GGA-PBEsol gives ordered BaZr0.5Hf0.5O3 (space group No. 123) a density ρ of 7.318 g/cm³, an average nearest-neighbor distance ⟨d_NN⟩ of 2.254 angstrom, a cell parameter a of 4.172 angstrom, a unit cell dimension c of 8.347 angstrom and a mean distance between the hafnium site and the 6 closest atoms of 2.081 angstrom.
GGA-PBE gives delafossite AlAgO2 (space group No. 166) a density ρ of 6.091 g/cm³, an average nearest-neighbor distance ⟨d_NN⟩ of 1.985 angstrom, a cell parameter a of 2.917 angstrom, a unit cell dimension c of 18.52 angstrom and a mean distance between the aluminum site and the 6 closest atoms of 1.939 angstrom. As measured, it has a = 2.89, c = 18.27 Å.
GGA-PBE gives IrLaCsO4 (space group No. 107) a density ρ of 8.213 g/cm³, an average nearest-neighbor distance ⟨d_NN⟩ of 2.187 angstrom, a cell parameter a of 4.046 angstrom, a unit cell dimension c of 13.04 angstrom and a mean distance between the cesium site and the 9 closest atoms of 2.902 angstrom.
GGA-PBE gives PbSi9 (space group No. 160) a density ρ of 3.457 g/cm³, an average nearest-neighbor distance ⟨d_NN⟩ of 2.390 angstrom, a cell parameter a of 3.951 angstrom, a unit cell dimension c of 49.02 angstrom and a mean distance between the lead site and the 4 closest atoms of 2.611 angstrom.
GGA-PBEsol predicts that diamond-cubic Ge has a density ρ of 5.267 g/cm³, an average nearest-neighbor distance ⟨d_NN⟩ of 2.459 angstrom, a cell parameter a of 5.679 angstrom and a mean distance between the germanium site and the 4 closest atoms of 2.459 angstrom. When Ge (Fd-3m) is measured, the density is 5.32 g/cm³ (α) and a = 5.65 Å (single crystal, 300 K).
PBE+D3(BJ) predicts that InB5N6 (space group Amm2) has a density ρ of 3.366 g/cm³, an average nearest-neighbor distance ⟨d_NN⟩ of 1.497 angstrom, a cell parameter a of 6.591 angstrom, a b-axis length of 2.626 angstrom, a unit cell dimension c of 14.42 angstrom and a mean distance between the indium site and the 3 closest atoms of 1.895 angstrom.
GGA-PBEsol gives MnTiLa2S6 (space group No. 225) a density ρ of 4.912 g/cm³, an average nearest-neighbor distance ⟨d_NN⟩ of 2.463 angstrom, a cell parameter a of 9.185 angstrom and a mean distance between the manganese site and the 6 closest atoms of 2.258 angstrom.
r²SCAN gives cubic VO (remark: not the ground state; doubtful) a density ρ of 6.129 g/cm³, an average nearest-neighbor distance ⟨d_NN⟩ of 2.085 angstrom, a cell parameter a of 4.171 angstrom and a mean distance between the oxygen site and the 6 closest atoms of 2.085 angstrom. In experiments on it, the density is 5.758 g/cm³ and a = 4.062 Å (cubic).
GGA-PBE predicts that Ti2YLaO6 (space group No. 123) has a density ρ of 5.780 g/cm³, an average nearest-neighbor distance ⟨d_NN⟩ of 2.120 angstrom, a cell parameter a of 5.550 angstrom, a unit cell dimension c of 3.913 angstrom and a mean distance between the titanium site and the 6 closest atoms of 1.960 angstrom.
GGA-PBE gives ordered In0.5Ga0.25Al0.25As (space group No. 42) a density ρ of 4.915 g/cm³, an average nearest-neighbor distance ⟨d_NN⟩ of 2.533 angstrom, a cell parameter a of 8.423 angstrom, a b-axis length of 16.88 angstrom and a unit cell dimension c of 11.90 angstrom.
GGA-PBE gives V3ZrSi4 (space group No. 6) a density ρ of 5.109 g/cm³, an average nearest-neighbor distance ⟨d_NN⟩ of 2.475 angstrom, a cell parameter a of 4.950 angstrom, a b-axis length of 3.696 angstrom, a unit cell dimension c of 6.334 angstrom and a β (conventional cell) of 91.56 degrees.
GGA-PBEsol predicts that Cs2HfCl6 (space group Fm-3m) has a density ρ of 3.960 g/cm³, an average nearest-neighbor distance ⟨d_NN⟩ of 2.715 angstrom, a cell parameter a of 10.33 angstrom and a mean distance between the hafnium site and the 6 closest atoms of 2.447 angstrom. Experimentally, it has a density of 3.9 g/cm³ (single crystal) and a = 10.395 Å (K2PtCl6 type).
rev-vdW-DF2 gives ordered SnS0.5Se0.5 (space group No. 11) a density ρ of 5.576 g/cm³, an average nearest-neighbor distance ⟨d_NN⟩ of 2.700 angstrom, a cell parameter a of 4.411 angstrom, a b-axis length of 4.111 angstrom, a unit cell dimension c of 11.45 angstrom and a β (conventional cell) of 90.02 degrees.
GGA-PBEsol gives HfSnO4 (space group No. 65) a density ρ of 8.122 g/cm³, an average nearest-neighbor distance ⟨d_NN⟩ of 2.073 angstrom, a cell parameter a of 6.774 angstrom, a b-axis length of 6.825 angstrom, a unit cell dimension c of 3.195 angstrom and a mean distance between the hafnium site and the 6 closest atoms of 2.072 angstrom.
GGA-PBE gives InNaSe2 (space group No. 166) a density ρ of 4.926 g/cm³, an average nearest-neighbor distance ⟨d_NN⟩ of 2.866 angstrom, a cell parameter a of 4.038 angstrom, a unit cell dimension c of 21.18 angstrom and a mean distance between the indium site and the 6 closest atoms of 2.804 angstrom. Measurements on InNaSe2 (R-3m) find a = 3.972, c = 20.89 Å (powder, X-ray diffraction).
GGA-PBE gives AlBiLa2O6 (space group No. 123) a density ρ of 7.008 g/cm³, an average nearest-neighbor distance ⟨d_NN⟩ of 2.137 angstrom, a cell parameter a of 4.211 angstrom, a unit cell dimension c of 8.148 angstrom and a mean distance between the bismuth site and the 6 closest atoms of 2.169 angstrom.
r²SCAN gives Y2LuScO6 (space group No. 121) a density ρ of 5.830 g/cm³, an average nearest-neighbor distance ⟨d_NN⟩ of 2.196 angstrom, a cell parameter a of 5.849 angstrom, a unit cell dimension c of 8.220 angstrom and a mean distance between the yttrium site and the 6 closest atoms of 2.179 angstrom.
r²SCAN predicts that Zr2SiN4 (space group No. 227) has a density ρ of 5.351 g/cm³, an average nearest-neighbor distance ⟨d_NN⟩ of 1.937 angstrom, a cell parameter a of 8.714 angstrom and a mean distance between the zirconium site and the 6 closest atoms of 2.214 angstrom.
GGA-PBEsol predicts that AuCuPt2 (space group No. 225) has a density ρ of 18.27 g/cm³, an average nearest-neighbor distance ⟨d_NN⟩ of 2.678 angstrom, a cell parameter a of 6.184 angstrom and a mean distance between the gold site and the 8 closest atoms of 2.678 angstrom.
GGA-PBE predicts that ordered Hf0.75Zr0.25O2 (space group No. 25) has a density ρ of 9.239 g/cm³, an average nearest-neighbor distance ⟨d_NN⟩ of 2.066 angstrom, a cell parameter a of 3.598 angstrom, a b-axis length of 7.193 angstrom, a unit cell dimension c of 5.241 angstrom and a mean distance between the zirconium site and the 4 closest atoms of 2.077 angstrom.
GGA-PBE gives thiospinel Co3S4 (-0.75% (110) biaxial strain) a density ρ of 5.096 g/cm³, an average nearest-neighbor distance ⟨d_NN⟩ of 2.158 angstrom, a minimum first-shell distance around Co of 2.120 angstrom, a longest Co bond length in the first coordination shell of 2.253 angstrom and a (110) out-of-plane strain of 0.755 %. Measurements on unstrained Co3S4 (spinel, Fd-3m) find a density of 4.87 g/cm³ (X-ray density).
GGA-PBEsol gives AlYSe3 (space group No. 155) a density ρ of 4.847 g/cm³, an average nearest-neighbor distance ⟨d_NN⟩ of 2.626 angstrom, a cell parameter a of 6.791 angstrom, a unit cell dimension c of 18.16 angstrom and a first-shell ⟨d⟩ at the Se site of 2.648 angstrom.
GGA-PBEsol gives TaSiC2 (space group No. 160) a density ρ of 7.961 g/cm³, an average nearest-neighbor distance ⟨d_NN⟩ of 1.955 angstrom, a cell parameter a of 3.188 angstrom, a unit cell dimension c of 16.57 angstrom and a mean distance between the tantalum site and the 4 closest atoms of 2.072 angstrom.
GGA-PBE gives Cu6PtIr (space group No. 187) a density ρ of 12.50 g/cm³, an average nearest-neighbor distance ⟨d_NN⟩ of 2.597 angstrom, a cell parameter a of 5.257 angstrom, a unit cell dimension c of 4.266 angstrom and a mean distance between the iridium site and the 12 closest atoms of 2.622 angstrom.